First-principles data

At the r²SCAN+D4 level, orthorhombic AuBiH4 (space group Cmmm) (pressurized to 4.5 GPa) shows a density of states within about 0.2 eV of the Fermi level of 0.204 states/eV per atom.
According to r²SCAN, orthorhombic TiVW2N2 (space group C2221) has a formation energy of -0.72 eV per atom.
According to GW (G0W0@PBEsol), trigonal BAlN2 (space group P3m1) has a theoretical band gap of 5.59 eV.
At the PBEsol level, MnZnTe2 (space group R3m) (remark: not the ground state) shows a volume of 29.2 Å³ per atom.
According to SevenNet-l3i5 (machine-learned potential), orthorhombic WRuIr2O8 (space group Pmmm) ((001) plane strained biaxially by -4.5%) has a volume of 10.6 Å³ per atom.
At the PBEsol level, manganite (HMnO2) (applied [100]–[010] shear of +2.25%) shows a hole mass (harmonic mean over directions) of 1.710 m_e, a largest spin moment on one atom of 3.467 μB, an energy relative to the unstrained cell of 0.878 meV/atom and a shear stress of 1.526 GPa.
According to PET-OMat-S (machine-learned potential), AgSnN (space group P63mc) (remark: without LO-TO splitting) has a highest zone-center phonon of 434 cm⁻¹.
At the PBE level, hexagonal YFe2B (space group P6222) shows a formation energy of -0.16 eV per atom.
According to LDA, hexagonal MoVP2I2 (space group P-6m2) (pressurized to 1.5 GPa) (remark: doubtful) has a magnetic moment of 0.26 μB per atom.
At the LDA (VWN) level, rhombohedral SbAlSe2Te (space group R3m) (at the lattice parameters of SbScSe2Te) shows a theoretical band gap of 0.42 eV.
According to PBE+D3(BJ), monoclinic ordered Mo0.5W0.5S2 (space group C2/m) ((100) plane strained biaxially by -0.5%) has a volume of 17.2 Å³ per atom.
According to PBEsol, orthorhombic ordered In0.5Ga0.5Se0.5Te0.5 (space group Ima2) ((001) plane strained biaxially by +2%) has a volume of 27.3 Å³ per atom.
According to SevenNet-0 (machine-learned potential), Ga3AlS6 (space group Cm) has a bulk modulus of 65 GPa.
According to PET-OMat-S (machine-learned potential), cubic K2ReBr6 (space group Fm-3m) (at the lattice parameters of K2ReCl6) has a shear modulus (Hill average) of 11.06 GPa, a Young's modulus (Hill average) of 29.73 GPa, an elastic constant C11 of 40.76 GPa, an elastic constant C12 of 27.30 GPa, an elastic constant C44 of 15.42 GPa and a Poisson's ratio (Hill average) of 0.344.
According to PBEsol, trigonal VNbN2 (space group P-3m1) has a density of states within about 0.2 eV of the Fermi level of 0.441 states/eV per atom and a mean Fermi velocity of 2.788 10⁵ m/s.
According to PBE, orthorhombic Ba2Co4Ge5 (space group Cmcm) has a volume of 18.4 Å³ per atom.
At the PBE level, blue gold (AuIn2) shows a volume of 25.0 Å³ per atom. Experiment gives it a volume of 22.91 Å³/atom (diffraction).
According to PBE, monoclinic ordered Mg0.25Cd0.5Hg0.25Te (space group Cm) has a lowest optical phonon at the zone centre (negative if imaginary) of 26.83 cm⁻¹.
At the PBEsol level, CoNi7Si4 (space group P-3m1) shows a density of states within about 0.4 eV of the Fermi level of 0.577 states/eV per atom.
According to PET-OMat-S (machine-learned potential), tetragonal ordered Mn3Sn0.5Ge0.5C (space group P4/mmm) has a volume of 11.4 Å³ per atom.
According to PBEsol, orthorhombic ordered PtGe0.5Si0.5 (space group Pmn21) has a volume of 15.6 Å³ per atom.
According to LDA, cubic AlSb (remark: without LO-TO splitting) has a highest zone-center phonon of 321 cm⁻¹. In the lab, AlSb (F-43m) shows a highest zone-centre phonon of 319 cm⁻¹ (infrared reststrahlen reflectivity).
At the PET-OMAD-S (machine-learned potential) level, tetragonal Y4Pd4SiBi (space group P4/m) (remark: without LO-TO splitting) shows a highest zone-center phonon of 196 cm⁻¹.
According to PBE, hexagonal TaN (space group P63/mmc) has a volume of 10.7 Å³ per atom. Experiment gives it a volume of 9.89 Å³/atom (diffraction).